Calculated properties

Formula	Space group	System	Method	Remark	Result	experimental value
tetragonal tungsten(VI) oxytetrachloride (WOCl₄)	I4, no. 79	biaxially strained by +0.5% in the (001) plane	HSE06	-	calculated smallest direct gap 2.650 eV	-
orthorhombic ordered Sc₀.₂₅Ga₀.₂₅Al₀.₅N	Cmmm, no. 65	biaxially strained by -1% in the (100) plane	B3PW91	-	calculated smallest direct gap 3.881 eV	-
rhombohedral SrMg₂P₂O₈	R3̄, no. 148	-	PBEsol+D3(BJ)	-	calculated smallest direct gap 5.452 eV	-
rhombohedral ordered Mg₀.₅Hg₀.₂₅Zn₀.₂₅S	R3m, no. 160	-	HSE06	-	calculated smallest direct gap 2.111 eV	-
trigonal Cs₂KAt₃	P3̄m1, no. 164	-	DD-r2SCANH	-	calculated smallest direct gap 5.415 eV	-
orthorhombic Pt₃CdO₆	Cmmm, no. 65	-	HSEsol	-	calculated smallest direct gap 1.173 eV	-
trigonal SrV₂PdO₈	P3̄, no. 147	-	PBEsol	-	calculated smallest direct gap 1.935 eV	-
orthorhombic ordered AlSb₀.₂₅P₀.₇₅	Amm2, no. 38	-	HLE17	-	calculated smallest direct gap 1.420 eV	-
triclinic SnPb₂O₄	P1, no. 1	biaxially strained by +1.5% in the (001) plane	HSE06	-	calculated smallest direct gap 2.905 eV	-
hexagonal InGaO₃	P6₃/mmc, no. 194	biaxially strained by +1.6% in the (112̄0) plane	HSE06	-	calculated smallest direct gap 3.312 eV	unstrained InGaO3 (β-Ga2O3 type, C2/m): band gap 3.3 eV (approximate)
trigonal ordered ZrS₀.₇₅Se₀.₂₅Te	P3m1, no. 156	in the Sn₄S₃SeTe₄ lattice	HSE06	-	calculated smallest direct gap 0.767 eV	-
tetragonal MgZrN₂	I4₁/amd, no. 141	-	HSE06	-	calculated smallest direct gap 1.606 eV	-
rhombohedral BaPdH₆	R3̄m, no. 166	-	DD-r2SCANH	-	calculated smallest direct gap 4.129 eV	-
hexagonal ScTlSe₂	P6₃/mmc, no. 194	in the YTlSe₂ lattice	DD-RSH-CAM	-	calculated smallest direct gap 2.358 eV	-
SrCaAuSb	F-43m	-	evGW0@r2SCAN	-	calculated smallest direct gap 0.815 eV	-
Te	P3121	at 0.5 GPa	r2SCAN+D3(BJ)	-	calculated smallest direct gap 0.246 eV	Te (hexagonal, P3121) at ambient pressure: band gap 0.34 eV
Li4BaSb2	R-3m	-	GW (G₀W₀@PBEsol)	-	calculated smallest direct gap 1.739 eV	-
rutile GeO2	P42/mnm	-	evGW@r2SCAN	-	calculated smallest direct gap 4.864 eV	band gap 4.6 eV (rutile, single crystal, spectroscopic ellipsometry)
trigonal Cd₅SnS₄Te₂	P3m1, no. 156	-	LDA	doubtful: the gap is so narrow that the bands may be crossed or inverted	calculated smallest direct gap 0.026 eV	-
monoclinic arsenic selenide (As₂Se₃)	C2/m, no. 12	+3% strain applied along the [100] axis	HISS	-	calculated smallest direct gap 1.396 eV	unstrained As2Se3 (phase not stated): smallest direct gap 2.0 eV (single crystal, 300 K, optical absorption)
In2Ga3Sb5	I-4m2	-	HSE06	-	calculated smallest direct gap 0.431 eV; harmonic average of the effective mass of holes over crystal directions 0.063 m_e	Ga0.6In0.4Sb (alloy, F-43m): band gap 0.4 eV (polycrystal, 300 K, electrical and optical), hole mass 0.35 m_e (polycrystal, 300 K)
orthorhombic Na₄InI₅	Immm, no. 71	in the Na₄AgI₅ lattice	HSE06	-	calculated smallest direct gap 2.764 eV	-
monoclinic scandium niobate (ScNbO₄)	C2/m, no. 12	-	LC-ωPBE	-	calculated smallest direct gap 11.00 eV	ScNbO4 (monoclinic wolframite-type, P2/c): band gap 4.8 eV (powder, UV-vis diffuse reflectance)
HfO2	Pca21	-	r2SCAN+rVV10	-	calculated smallest direct gap 5.109 eV	HfO2 (phase not stated): smallest direct gap 5.9 eV
PH2F3	Cmcm	-	RS-DDH	-	calculated smallest direct gap 11.77 eV	-
tetragonal YZnAsO	P4/nmm, no. 129	-	r²SCAN	-	calculated smallest direct gap 1.609 eV	band gap 1.9 eV (optical)
orthorhombic YSc₂GaN₄	Pmmm, no. 47	in the YSc₂InN₄ lattice	HSEsol	-	calculated smallest direct gap 1.560 eV	-
monoclinic ordered Cs₀.₅K₁.₅AuSb	Pm, no. 6	-	r2SCAN50	-	calculated smallest direct gap 3.318 eV	-
MoSe2	P-6m2	-	rVV10	-	calculated smallest direct gap 1.360 eV	MoSe2 (P63/mmc): smallest direct gap 1.54 eV (spectroscopic ellipsometry)
Ba2HfSe4	I4/mmm	-	HSE06	-	calculated smallest direct gap 1.373 eV	-
rhombohedral CsBiS₂	R3m, no. 160	in the TlBiS₂ lattice	DD-r2SCANH	-	calculated smallest direct gap 2.260 eV	unstrained CsBiS2 (β, CsSbS2 type, P21/c): band gap 1.43 eV
CdCN2	R-3m	+3% biaxial strain in the (11-20) plane, other dimensions held	HSE06	-	calculated smallest direct gap 3.442 eV	-